Calculated properties

rocksalt CaS (#225) was studied in revPBE (remark: of the electrons alone, at long wavelengths), where its optical index n equals 2.20 and its birefringence Δn equals 0.000.

Ba2GdNbO6 double perovskite (#87) (on the r2SCAN+D3 structure) was studied in DFT-HSE06 (remark: on the structure from r²SCAN+D3, of the electrons alone, at long wavelengths), where its optical index n equals 2.07 and its birefringence Δn equals 0.0167.

Within HSEsol, diopside (CaMgSi2O6) (#15) (remark: of the electrons alone, at long wavelengths) is found to have an optical index n of 1.68 and a birefringence Δn of 0.0332. Experiment gives CaMgSi2O6 (C2/c) a refractive index of 1.685 (diopside, at 589 nm, single value for birefringent mineral) and a size of the birefringence of 0.03 (diopside, single crystal, at 589 nm, natural mineral, gamma minus alpha).

Within r2SCAN with independent particles and HSE06's gap, at 589 nm, wulfenite (PbMoO4) (#88) (on the r2SCAN structure) is found to have an optical index n of 2.36 and a birefringence Δn of 0.107. As measured, it has a refractive index of 2.39 (at 633 nm) and a size of the birefringence of 0.122 (wulfenite, at 589 nm).

Within PBE0, rock-salt RbBr (Fm-3m) (remark: of the electrons alone, at long wavelengths) is found to have an optical index n of 1.54 and a birefringence Δn of 0.000. In experiments on it, the refractive index is 1.553 (single crystal, at 589 nm, 298 K).

cubic Na2WO4 (on the r2SCAN+rVV10 structure) was studied in DFT-r2SCAN (remark: of the electrons alone, at long wavelengths), where its optical index n equals 1.66 and its birefringence Δn equals 0.000. When it is measured, the refractive index is 1.679 (powder, at 589 nm, grain immersion).

the yttrium aluminum oxide YAlO3 (#62) was studied in r2SCANh (remark: of the electrons alone, at long wavelengths), where its optical index n equals 1.93 and its birefringence Δn equals 0.0277. In the lab, it shows a refractive index of 1.97 (mean index) and a size of the birefringence of 0.017 (single crystal, at 589 nm).

Within DFT-PBEsol, the barium yttrium tantalum oxide Ba2YTaO6 (#225) (remark: of the electrons alone, at long wavelengths) is found to have an optical index n of 2.16 and a birefringence Δn of 0.000.

Within DFT-PBE, the barium lanthanum zinc oxide BaLa2ZnO5 (#140) (remark: of the electrons alone, at long wavelengths) is found to have an optical index n of 2.19 and a birefringence Δn of 0.0247.

Y3Fe5O12 (Ia-3d) was studied in BLYP (remark: of the electrons alone, at long wavelengths), where its optical index n equals 3.09 and its birefringence Δn equals 0.000. When it is measured, the refractive index is 2.19 (garnet, single crystal, at 1550 nm).

Within r2SCAN+U with independent particles and HSE06's gap, at long wavelengths, triphylite (LiFePO4) (on the r2SCAN+U structure) is found to have an optical index n of 1.71 and a birefringence Δn of 0.0145. In the lab, it shows a refractive index of 1.702 (triphylite, at 589 nm, greatest principal value) and a size of the birefringence of 0.007 (triphylite, at 589 nm).

rocksalt BaSe (#225) was studied in r2SCAN+rVV10 (remark: of the electrons alone, at long wavelengths), where its optical index n equals 2.20 and its birefringence Δn equals 0.000. In experiments on it, the refractive index is 2.268 (cubic, at 589 nm, 298 K).